First-principles data

Task: estimate the r²SCAN+D3(BJ) result for C16H4Cl4N4 [P-1] (remark: doubtful).
Answer: hole mass (harmonic mean over directions) 1.425 m_e

Task: estimate the MS0 result for Sr10N4SeS3 [P1].
Answer: mean electron mass 0.33 m_e

Task: estimate the PET-OMat-S (machine-learned potential) result for dimagnesium silicide (Mg2Si) [Pnma] (+1.6% uniaxial deformation along [001]).
Answer: energy relative to the unstrained cell 1.571 meV/atom and uniaxial stress, positive in tension 1.509 GPa

As measured, unstrained ZnSe (phase not stated) has an electron mass of 0.17 m_e (300 K, zincblende and wurtzite not distinguished).
Task: estimate the DFT-LDA result for ZnSe [P42/mnm] (-0.75% biaxial strain in the (100) plane).
Answer: mean electron mass 0.10 m_e

Q: What does PET-OMat-S (machine-learned potential) give for CoPtSn8 [C222]?
A: The volume is 23.7 Å³/atom.

Q: What does PET-OMat-S (machine-learned potential) give for HfZr2Ni4Ge2Si2 [Immm]?
A: The bulk modulus is 157 GPa.

As measured, unstrained FeGe (P213) has a volume of 12.89 Å³/atom (diffraction).
Q: What does r2SCAN meta-GGA give for hexagonal FeGe [P6/mmm] (+0.8% uniaxial strain along [11-20]) (remark: doubtful)?
A: The volume is 14.8 Å³/atom.

Q: What does r²SCAN+D3(BJ) give for ZrPtS4 [P2/m]?
A: The lattice constant a is 5.773 Å, the lattice constant b is 3.615 Å, the lattice constant c is 5.919 Å, the density is 5.577 g/cm³, the mean distance to the nearest neighbour is 2.446 Å and the β of the conventional cell is 92.20 °.

Q: What does DFT (PBEsol) give for Mo3IrPtAl3 [R3]?
A: The density of states within about 0.4 eV of the Fermi level is 0.819 states/eV per atom.

Task: estimate the r2SCAN meta-GGA result for InGaS3 [P61].
Answer: hole mass (harmonic mean over directions) 1.992 m_e

Q: What does DFT (PBEsol) give for BePb3S4 [I-42m]?
A: The energy of formation is -0.41 eV/atom.

Task: estimate the r²SCAN+SOC result for TlLuTe2 [P63/mmc].
Answer: hole mass (harmonic mean over directions) 0.208 m_e

Q: What does r²SCAN+rVV10 give for Pt3Ge [Imma] (remark: doubtful: the average over energy may be far from the value at the Fermi level itself, and can even change the other way)?
A: The density of states within about 0.4 eV of the Fermi level is 0.308 states/eV per atom.

Q: What does r2SCAN meta-GGA give for K3NiO2 [P42/mnm] ((110) plane strained biaxially by -2%)?
A: The net moment is 0.17 μB/atom.

Task: estimate the r²SCAN+SOC result for Cs3RhClF5 [Cm] (lattice fixed to that of Rb3RhClF5) (remark: doubtful).
Answer: mean electron mass 3.47 m_e

Task: estimate the BEEF-vdW result for ScNi2InN [P4/mmm].
Answer: density of states within about 0.2 eV of the Fermi level 0.704 states/eV per atom, shear modulus (Hill average) 49.66 GPa, Young's modulus (Hill average) 131.6 GPa, elastic constant C11 167.8 GPa, elastic constant C12 111.6 GPa and elastic constant C13 66.87 GPa

Q: What does HSE06 hybrid DFT give for Cu2CdSiS2Te2 [C2]?
A: The computed smallest direct gap is 1.628 eV and the median energy of the optical transitions is 5.215 eV.

Q: What does DFT (PBEsol) give for SbAl7As8 [Pmm2] (remark: without LO-TO splitting)?
A: The top optical phonon is 376 cm-1.

Task: estimate the r2SCAN meta-GGA result for Li2AgTaSe2S2 [Fmm2].
Answer: mean electron mass 0.55 m_e

Task: estimate the r2SCAN meta-GGA result for orthorhombic barium indium oxide (+2% uniaxial deformation along [010]).
Answer: mean electron mass 0.27 m_e

Task: estimate the SG4 result for In2ScBN4 [R3m].
Answer: computed smallest direct gap 0.733 eV

Q: What does DFT (PBEsol) give for C14 Laves phase TaCo2 ((0001) plane strained biaxially by -1%)?
A: The density of states within about 0.4 eV of the Fermi level is 1.411 states/eV per atom, the energy relative to the unstrained cell is 4.225 meV/atom and the mean in-plane stress, positive in tension is -5.605 GPa.

Task: estimate the DFT (PBEsol) result for tetragonal pentatungsten trisilicide (under 6 GPa pressure).
Answer: volume 13.9 Å³/atom

Task: estimate the DFT (PBEsol) result for rutile VO2 [P42/mnm] (+2.4% shear strain between [110] and [001]).
Answer: net moment 0.33 μB/atom

Q: What does DFT (PBEsol) give for Ti3MoCo2 [P-3m1]?
A: The density of states within about 0.4 eV of the Fermi level is 0.684 states/eV per atom, the spin polarisation near the Fermi level is 4.44 % and the largest spin moment on one atom is 0.234 μB.

Task: estimate the HISS result for Mn2Fe3Pt2Pd [Pmm2] (remark: not the ground state).
Answer: volume 15.0 Å³/atom

Task: estimate the HISS+SOC result for Mg2HfZrN4 [P2/m].
Answer: transverse speed of sound in a polycrystal 4.588 km/s and elastic Debye temperature 674.6 K

Task: estimate the MGGAC result for Li3BiO4 [I-43m].
Answer: median energy of the optical transitions 8.531 eV

Q: What does r²SCAN+rVV10 give for CdZn4SeTe4 [Imm2]?
A: The volume is 28.1 Å³/atom.

Task: estimate the PET-OMat-S (machine-learned potential) result for Mg2Y2Pt3 [R-3m].
Answer: lowest optical phonon at the zone centre (negative if imaginary) 55.24 cm⁻¹

Q: What does DFT (PBEsol) give for ScMnNi4 [F-43m]?
A: The energy of formation is -0.30 eV/atom.

Task: estimate the HSE06 hybrid DFT result for Cu4AgAl5 [P4/mmm].
Answer: density of states within about 0.2 eV of the Fermi level 0.254 states/eV per atom